Compound; Space group; System; Method; Remark; Result; measured
AlO6Y3; R3, rhombohedral; at a pressure of 12 GPa; HSE06@PBE; -; calculated Eg (direct) 6.491 eV; -
In2SSe; P2/m, monoclinic; -; DFT-HSE06; -; "calculated Eg (direct) 1.971 eV; orientationally averaged effective hole mass (harmonic average) 0.314 m_0"; -
HRhS2; Pmn21, orthorhombic; +1.6% (010) biaxial strain, out-of-plane dimension fixed; r²SCAN+rVV10; -; calculated Eg (direct) 0.633 eV; -
AsBiHgSe; R3m, rhombohedral; -; MN15; -; calculated Eg (direct) 1.773 eV; -
K2O4U; I4/mmm, tetragonal; (100)-plane biaxial strain: +3%; DFT-HSE06; -; calculated Eg (direct) 4.067 eV; -
1T-SnSe2; P-3m1; +0.75% biaxial strain in the (10-10) plane; HSE06+D3; -; "calculated Eg (direct) 1.905 eV; orientationally averaged effective hole mass (harmonic average) 0.425 m_0; energy difference ΔE with respect to the unstrained lattice 0.919 meV atom⁻¹; mean in-plane normal stress in the tension-positive convention 0.443 GPa"; unstrained SnSe2 (P-3m1): smallest direct gap = 1.62 eV (optical measurement)
α-CF4; C2/c, monoclinic; at a pressure of 8 GPa; PBEsol+D3; -; calculated Eg (direct) 11.06 eV; -
AlInN3Sc; P3m1, trigonal; under uniaxial strain of -2.4% in the [0001] direction; DFT-HSE06; -; calculated Eg (direct) 2.063 eV; -
AsCs3CuRb2Sb; R3m, rhombohedral; -; evGW@r²SCAN; -; calculated Eg (direct) 2.309 eV; -
Br3KYb; Pm-3m, cubic; (111)-plane biaxial strain: +1.5%; DFT-r2SCAN; 4f levels left out; calculated Eg (direct) 4.843 eV; -
Ga2SeTe2; Imm2, orthorhombic; under uniaxial strain of +1.5% in the [100] direction; DFT-HSE06; -; "calculated Eg (direct) 1.921 eV; energy difference ΔE with respect to the unstrained lattice 1.245 meV atom⁻¹; applied uniaxial stress (σ > 0 for tension) 0.962 GPa"; unstrained Ga2SeTe2 (defect zincblende with ordered vacancy planes, F-43m): band gap = 1.22 eV (optical transmission and reflectance)
KP6Rb; I422, tetragonal; -; evGW0@r²SCAN; -; calculated Eg (direct) 2.318 eV; -
BiNaO6Ti2; R3, rhombohedral; (0001)-plane biaxial strain: -1.2%; DFT-PBEsol; -; calculated Eg (direct) 2.808 eV; unstrained Bi0.5Na0.5TiO3 (rhombohedral perovskite, R3c): band gap = 3.07 eV (powder, UV-vis absorption)
Bi4CoRh3S4; R3, rhombohedral; -; DFT-PBEsol; -; calculated Eg (direct) 0.601 eV; -
Ba2PbMoO6; C2/m; -; DFT-HSE06; -; calculated Eg (direct) 2.322 eV; -
O2Si; P21, monoclinic; -; DFT-HSE06; -; calculated Eg (direct) 7.419 eV; O2Si (P42/mnm): optical gap = 8.75 eV (single crystal, 290 K, optical absorption threshold)